Simulation summary

Formula & Space group & Case & Method & Remark & Result & experimental value \\
\hline
monoclinic C3H4I2O2 & P21/c & at 1 GPa & HSE06+D3 & - & calculated lowest direct band-gap energy E_dir 3.792 eV & - \\
monoclinic C6H3I3 & C2/c & - & r2SCAN+D3(BJ) & - & calculated electronic band gap 2.46 eV & - \\
rhombohedral Co2In3Ni2 & R3m & - & DFT (PBEsol) & - & magnetic moment per atom 0.46 μB/atom & - \\
cubic tungsten (W) & Pm-3n & -1.5% [110] uniaxial strain & GFN1-xTB (tight binding) & - & atomic volume 17.7 Å^3/atom & unstrained W (Pm-3n): volume = 16.42 Å³/atom (diffraction) \\
hexagonal Cu2In3Ti3 & P-62m & (0001)-plane biaxial strain: +1.6%, cell clamped out of plane & DFT (r2SCAN) & - & electronic DOS in a window of about ±0.2 eV centered on the Fermi energy 0.631 states/eV per atom; spin polarization near EF -55.75 %; largest on-site spin moment 0.293 μB & - \\
monoclinic CoMnNi2Pd2 & P2/m & - & HISS & doubtful: the cell isn't fully relaxed & magnetic moment per atom 1.41 μB/atom & - \\
tetragonal barium tungstate (BaWO4) & I41/amd & - & SevenNet-0 (machine-learned potential) & - & atomic volume 20.1 Å^3/atom & - \\
B3 beryllium sulfide & - & - & DFT (r2SCAN) & - & atomic volume 14.5 Å^3/atom & - \\
SnC & R3m & - & DFT (r2SCAN) & - & hole eff. mass (directional harmonic avg.) 0.206 m₀ & - \\
rhombohedral Al4Ga2NiY & R-3m & - & PET-OMat-S (machine-learned potential) & - & formation energy from the elements -0.36 eV per atom & - \\
rhombohedral Cd3Te4Zn & R3m & - & LMBJ & - & calculated electronic band gap 1.74 eV & - \\
hexagonal CsCdCO3H & P-6m2 & - & SevenNet-0+D3(BJ) (machine-learned potential) & doubtful: it relaxed to a cell whose proportions differ from the given one's by over 8% & atomic volume 16.4 Å^3/atom & - \\
Ga5N2As2Sb & R3m & - & DFT (r2SCAN) & - & density 5.638 g/cm³; nearest-neighbor distance averaged over all atoms 2.183 angstrom; unit cell dimension a 3.756 angstrom; lattice parameter c 46.88 angstrom; mean distance between the Ga site and its first-shell neighbors 2.275 angstrom & - \\
monoclinic zirconium molybdate (ZrMo2O8) & C2/m & +1.6% [001] uniaxial strain & RS-DDH & - & calculated lowest direct band-gap energy E_dir 4.995 eV & - \\
trigonal AlGaH2Pb2Sn2 & P3m1 & - & SG4 & - & electronic DOS in a window of about ±0.4 eV centered on the Fermi energy 0.250 states/eV per atom & - \\
tetragonal Al2Ir3Ta & P4/mmm & at 5 GPa & hybrid DFT (HSE06) & - & electronic DOS in a window of about ±0.2 eV centered on the Fermi energy 0.219 states/eV per atom & - \\